DFT results

Task: estimate the MACE-MPA-0 (machine-learned potential) result for Co₂MnTi (Fm3̄m).
Answer: volume per atom 12.6 A^3/atom

Task: estimate the PBE+D3(BJ) result for MoSe₃ (P4/ncc).
Answer: volume per atom 27.1 A^3/atom

Task: estimate the DFT (PBE) result for Be₄S₃Se (P4̄3m).
Answer: volume per atom 15.3 A^3/atom

Q: What does PET-OMAD-S (machine-learned potential) give for N₅Sc₄Y (Immm)?
A: The volume per atom is 11.8 A^3/atom.

Task: estimate the DFT (PBEsol) result for BeS₃SeZn₃ (Cm).
Answer: volume per atom 18.7 A^3/atom

Task: estimate the PET-MAD-S 1.6 (machine-learned potential) result for B1 CaTe.
Answer: volume per atom 32.6 A^3/atom
When CaTe (Fm-3m) is measured, the volume is 31.93 Å³/atom (diffraction).

Task: estimate the MACE-MPA-0 (machine-learned potential) result for B2 RuSi.
Answer: volume per atom 12.6 A^3/atom

Q: What does DFT (PBEsol) give for Cd₄HgSe₂Te₃ (Imm2)?
A: The volume per atom is 31.8 A^3/atom.

Q: What does DFT (PBE) give for LuO₄Ta (P2/c)?
A: The volume per atom is 12.6 A^3/atom.
Experiment gives LuO4Ta (P2/c) a volume of 11.92 Å³/atom (diffraction).

Task: estimate the r2SCAN meta-GGA result for Ag₄O₃S₅Si₂Zn₂ (P1).
Answer: volume per atom 17.8 A^3/atom

Q: What does vdW-DF2 give for wurtzite BP?
A: The volume per atom is 12.6 A^3/atom.
When BP (F-43m) is measured, the volume is 11.77 Å³/atom (diffraction).

Q: What does MACE-MPA-0 (machine-learned potential) give for corundum-type O₃Ti₂ (R3̄c)?
A: The volume per atom is 10.6 A^3/atom.
As measured, O3Ti2 (R-3c) has a volume of 10.53 Å³/atom (diffraction).

Task: estimate the DFT (PBE) result for Mn2SeSO8 (Amm2).
Answer: volume per atom 13.2 A^3/atom

Task: estimate the r2SCAN meta-GGA result for Be₂NbSi₂Y (P3̄m1).
Answer: volume per atom 14.9 A^3/atom

Task: estimate the optB88-vdW result for WMoTeS3 (P3m1).
Answer: volume per atom 20.2 A^3/atom

Q: What does PBE+D3(BJ) give for As₃In₄Sb (P4̄3m)?
A: The volume per atom is 30.3 A^3/atom.